* Pb2(SeO4)F2 (C2/c): DFT (r2SCAN) m_h* (∥ c) 0.82 m0, hole effective mass along the b axis 0.99 m0
* Na2Cu3Ge4O12 (P-1): r²SCAN+U volume 12.2 A^3/atom; vs observed: volume 12.12 Å³/atom (298 K, diffraction)